Simulation summary

- Zr3O (space group R-3c), Na substituting for Zr, 1 in 24: r2SCAN substitution energy E_sub 2.30 eV
- FeSi2 (space group Cmce), Cl substituting for Si (site 1 of 2), 1 in 16: BEEF-vdW net spin magnetic moment per cell 1 μB, max. atomic spin moment m_s 0.438 μB
- Pt8Al, (100) film, about 8 Å thick ({110} on the underlying cubic axes): PBEsol cell length a 3.896 Å, cell parameter along the b axis 8.272 Å, average nearest-neighbour interatomic distance 2.662 Å, thickness between the outermost atoms 6.745 Å
- Au3SnSb2 (gold tin antimonide) (space group I4/mmm, #139), (100) facet, 4.0 Å thick film: HSE06 electron work function 4.55 eV
- Y-Ir-Ni-Al compound Y3Ir2NiAl3 (space group P-62m, #189): MACE-MPA-0 (machine-learned potential) average volume per atom 18.9 Å³ per atom
- Mn-Fe-Al compound MnFeAl2, (110)-oriented film, ~8 Å thick, outermost Al replaced by In: PBEsol magnetization M 0.97 μ_B/atom
- GaAl6P3As4 (space group Imm2, #44), neutral v_Al defect (site 1 of 6), 28-atom supercell, elemental reference states: r2SCAN defect formation enthalpy ΔH_f 4.51 eV
- MgInBr3 (space group Pnma): PBEsol average volume per atom 27.8 Å³ per atom; vs experimental value: volume = 28.69 Å³/atom (diffraction)
- YRu6As4 (yttrium ruthenium arsenide) (space group P-6m2, #187), neutral Y_i defect, 33-atom supercell, elemental reference states: r2SCAN defect formation enthalpy ΔH_f 5.35 eV
- Ta2NbWSi8 (space group P2/m): r2SCAN average DOS within approximately ±0.4 eV of the Fermi level 0.244 states/eV per atom
- RbZnP (rubidium zinc phosphide) (space group P-6m2, #187), (11-20) facet, 6.1 Å thick film: PBEsol electron affinity χ 2.55 eV
- Nb-Ni compound Nb8Ni (space group I4/mmm, #139), (100) facet, 14.3 Å thick film: HISS average DOS within approximately ±0.2 eV of the Fermi level 0.770 states/eV per atom
- Hg4SSe2Te (space group P1, #1): r2SCAN cell length a 4.396 Å, cell parameter along the b axis 7.599 Å, c-axis length 7.624 Å
- Ta5Ti3C8 (tantalum titanium carbide) (space group C222, #21), W_Ti defect (site 2 of 2), 1 of 6 replaced: r2SCAN substitution energy E_sub 2.59 eV
- Ag-Zn-In compound Ag3ZnIn8, (111)-oriented film, ~11 Å thick, outermost In replaced by Ga: HSE06 computed band-gap energy 0.00 eV
- CsCdAs (cesium cadmium arsenide) (space group P4/nmm, #129): LDA (remark: doubtful: the gap is so narrow that the bands may be crossed or inverted) computed band-gap energy 0.05 eV
- Zr4SnSiGe2 (space group Cm, #8): PBEsol average volume per atom 19.0 Å³ per atom
- SrRhAs (strontium rhodium arsenide) (space group P63/mmc, #194), neutral As_i defect, supercell of 24 atoms: r2SCAN average DOS within approximately ±0.4 eV of the Fermi level 0.582 states/eV per atom
- CsAuSe3 (space group C2/c), (001) surface, 14.1 Å film: HISS+SOC electron affinity χ 3.03 eV
- CrMn2Si (chromium manganese silicide) (space group P4/mmm, #123): PBEsol elastic stiffness constant C13 202.9 GPa, elastic stiffness constant C33 467.5 GPa, elastic stiffness constant C44 131.9 GPa, VRH Poisson's ratio 0.298, longitudinal sound velocity v_l (polycrystalline) 7.841 km/s, transverse sound velocity v_t of the polycrystalline aggregate 4.209 km/s
- Mg-La-Au-In compound Mg3La3AuIn2 (space group P-62m, #189): BLYP (remark: doubtful: it includes the strain energy of another functional's geometry) formation energy -0.52 eV per atom
- RbTeF6, (11-20)-oriented film, thickness ≈ 8 Å, indices referred to the ordered cell, Br substituted for the outermost F: LDA average DOS within approximately ±0.2 eV of the Fermi level 0.175 states/eV per atom
- Rh2AgSi (rhodium silver silicide) (space group P4/mmm, #123): PBEsol average DOS within approximately ±0.2 eV of the Fermi level 0.463 states/eV per atom, mean magnitude of the group velocity on the Fermi surface 5.237 10⁵ m/s, polycrystalline shear modulus in the Voigt-Reuss-Hill approximation 78.04 GPa, Young's modulus (Voigt–Reuss–Hill average) 207.1 GPa, elastic stiffness constant C11 346.9 GPa, elastic stiffness constant C12 132.4 GPa
- Nb3VGa2C2 (niobium vanadium gallium carbide) (space group P3m1, #156), (11-20) facet, 6.1 Å thick film: r2SCAN+D3(BJ) average DOS within approximately ±0.2 eV of the Fermi level 0.645 states/eV per atom
- MgTiCuIn (space group P4mm), (110) surface, 10.7 Å film: BEEF-vdW electron work function 4.13 eV
- MgTi3C (magnesium titanium carbide) (space group Pm-3m, #221), neutral Mg_Ti defect, 40-atom supercell, elemental reference states: LDA (remark: doubtful: it includes the strain energy of another functional's geometry) defect formation enthalpy ΔH_f 1.47 eV
- cubic perovskite CsVF3: r2SCAN+rVV10 computed widest gap in the density of states around E_F 2.825 eV, computed HOMO-LUMO energy gap ΔE_HL 2.825 eV
- In2Ga5PAs6 (space group R3m, #160), neutral O_i defect, 42-atom supercell, elemental reference states: r2SCAN defect formation enthalpy ΔH_f -1.12 eV
- LaAu5Ga2Sn (space group P4/mmm), Zn substituting for Ga, 1 in 8: r2SCAN+SOC substitution energy E_sub 0.27 eV
- Cd3Zn3Se2Te4 (space group P3m1), Mn substituting for Zn (site 2 of 3), 1 in 9: PBEsol net spin magnetic moment per cell 5 μB, max. atomic spin moment m_s 4.222 μB
- Sr-La-Ag-Zn compound SrLa3Ag2Zn2 (space group Cm, #8): PBEsol mean Sr–neighbor distance (7 nearest neighbors) 3.286 Å, mean La–neighbor distance (7 nearest neighbors) 3.192 Å
- Hf3Zn2In, (101) film, about 12 Å thick ({301} on the underlying tetragonal axes), with Cu for the outermost Zn: HSE06 computed band-gap energy 0.00 eV